First-principles data

Compound  Symmetry  System  Method  Remark  Result  experiment
rock-salt phase of AlN containing 4.17 at.% Hf (cation basis) and 4.17 at.% C (anion basis)  -  zero pressure, one Al46Hf2C2N46 SQS  PBEsol  not checked against measurements  unit-cell parameter a 4.085 Å  -
Chevrel phase LiMo6Se8  R-3  -  r2SCAN  -  a_hex 9.780 Å; c-axis length of the hexagonal unit cell 11.372 Å  -
Pt3Sb2  Ibam  axes c < a < b  r2SCAN  -  a-axis lattice constant 6.546 Å; cell length b 11.012 Å; c lattice constant 5.357 Å  -
wurtzite Al0.75Sc0.25N with Ca on 4.17% of the cation sites and O on 4.17% of the anion sites  -  zero pressure, one Al34Sc12Ca2N46O2 SQS  PBEsol  not checked against measurements  unit-cell parameter a 3.253 Å; c-axis lattice constant 4.998 Å  -
wurtzite Al0.75Sc0.25N with B on 8.33% of the cation sites  -  (0001) film at +2% biaxial strain, one quasi-random Al32Sc12B4N48 cell  LDA  not checked against measurements  unit-cell parameter a 3.250 Å; c-axis lattice constant 4.781 Å  -
LiPd  P-6m2  -  r2SCAN  -  a-axis lattice constant 2.7716 Å; c lattice constant 4.1253 Å  a = 2.751, c = 4.227 Å (diffraction)
polar o-phase of HfO2 (space group Pca2_1) doped with V at 12.5% of cation sites and charge-balanced by vacancies on 3.12% of cation sites  -  zero pressure, one Hf27V4O64 SQS  LDA  not checked against measurements  unit-cell parameter a 5.211 Å; b-axis lattice constant 4.934 Å; c-axis lattice constant 4.997 Å  -
B-doped wurtzite GaN with B on 8.33% of cation sites  -  (0001) epitaxial film, +1% biaxial strain, alloy modeled by one Ga44B4N48 SQS  PBEsol  not checked against measurements  unit-cell parameter a 3.161 Å; c-axis lattice constant 5.077 Å  -
B-doped wurtzite GaN with B on 16.7% of cation sites  -  (0001) epitaxial film, +2% biaxial strain, alloy modeled by one Ga40B8N48 SQS  LDA  not checked against measurements  unit-cell parameter a 3.110 Å; c-axis lattice constant 4.936 Å  -
ferroelectric orthorhombic (Pca2_1) Hf0.25Zr0.75O2 with 6.25% uncompensated oxygen vacancies (per O site)  -  zero pressure, one Zr24Hf8O60 SQS  HSE06  not checked against measurements  unit-cell parameter a 5.253 Å; b-axis lattice constant 5.053 Å; c-axis lattice constant 5.053 Å  -
polar orthorhombic (Pca21) HfO2 with Mg on 3.12% of the cation sites and compensating vacancies on 1.56% of the O sites  -  (111) epitaxial film, +3% biaxial strain, alloy modeled by one Hf31MgO63 SQS  PBEsol  not checked against measurements  unit-cell parameter a 5.295 Å; b-axis lattice constant 5.082 Å; c-axis lattice constant 5.094 Å  -
wurtzite AlN co-doped with Sr (8.33% of cation sites) and Si (8.33% of cation sites)  -  zero pressure, one Al40Sr4Si4N48 SQS  PBEsol  not checked against measurements  unit-cell parameter a 3.162 Å; c-axis lattice constant 5.081 Å  -
anatase TiO2 with 1 Hf for Ti in 8 formula units  -  (001) film at -2% biaxial strain, space group P-42m, the ideal anatase cell's axes a ≤ b  PBEsol  not checked against measurements; its symmetry isn't settled  cell parameter a 3.719 Å; b-axis length 3.719 Å; c lattice parameter 10.014 Å; V/Z 34.62 Å³  -
B1-phase Al0.67Sc0.33N with Gd occupying 2.08% of cation sites  -  zero pressure, one Al31Sc16GdN48 SQS  r2SCAN  not checked against measurements  unit-cell parameter a 4.246 Å  -
Mo  Im-3m  under a sustained equitriaxial tensile stress of 2 GPa  PBEsol  -  a-axis lattice constant 3.138 Å  Mo (Im-3m) at ambient pressure: a = 3.146 Å (X-ray powder camera)
polar orthorhombic (Pca21) HfO2 with Eu on 12.5% of the cation sites and compensating vacancies on 3.12% of the O sites  -  stress-free, one quasi-random Hf28Eu4O62 cell  HSE06  not checked against measurements  unit-cell parameter a 5.277 Å; b-axis lattice constant 5.084 Å; c-axis lattice constant 5.139 Å  -
LiB  P63/mmc  -  r2SCAN  the lattice has imaginary phonons at 295 K in one or more functionals  a-axis lattice constant 4.023 Å; c lattice constant 3.100 Å  -
ferroelectric ZrO2 (space group Pca2_1) doped with yttrium at 12.5% of the cation sites in clusters of neighboring atoms and compensated by vacancies at 3.12% of the oxygen sites  -  supercell of Zr28Y4O62, σ_ij = 0 for all components  r2SCAN  the polar phase is strongly distorted  unit-cell parameter a 5.276 Å; b-axis lattice constant 5.118 Å; c-axis lattice constant 5.151 Å  -
CaTiO3 perovskite (2 Y_Ca + 1 Ca vacancy per 8 f.u.)  -  unstressed, most stable arrangement identified, Pm space group, pseudo-cubic notation with a ≤ b ≤ c  PBEsol  not checked against measurements  cell parameter a 3.786 Å; b-axis length 3.789 Å; c lattice parameter 3.819 Å; V/Z 54.77 Å³  -
polar orthorhombic (Pca21) ZrO2 with Gd on 6.25% of the cation sites, Ga on 6.25% of the cation sites and compensating vacancies on 3.12% of the O sites  -  stress-free, one quasi-random Zr28Gd2Ga2O62 cell  r²SCAN+rVV10  not checked against measurements  unit-cell parameter a 5.272 Å; b-axis lattice constant 5.074 Å; c-axis lattice constant 5.116 Å  -
rock salt Al0.75Sc0.25N with compensating vacancies on 4.17% of the cation sites and compensating vacancies on 4.17% of the N sites  -  zero pressure, one Al34Sc12N46 SQS  r²SCAN+rVV10  -  unit-cell parameter a 4.185 Å  -
polar orthorhombic (Pca21) Hf0.5Zr0.5O2 with Ga on 12.5% of the cation sites and compensating vacancies on 3.12% of the O sites  -  (111) epitaxial film, +2% biaxial strain, alloy modeled by one Hf14Zr14Ga4O62 SQS  LDA  not checked against measurements; the polar phase is strongly distorted  unit-cell parameter a 5.214 Å; b-axis lattice constant 4.995 Å; c-axis lattice constant 5.071 Å  -
layered hexagonal phase of AlN with an yttrium cation fraction of 16.7%, constrained to stay flat  -  wz (0001) in-plane lattice, ε_∥ = +1%, 1 SQS, Al40Y8N48  PBEsol  not checked against measurements  unit-cell parameter a 3.263 Å; c-axis lattice constant 4.567 Å  -
D024 HfPt3  -  -  r2SCAN  -  a-axis lattice constant 5.666 Å; c lattice constant 9.260 Å  a = 5.636, c = 9.208 Å (DO24)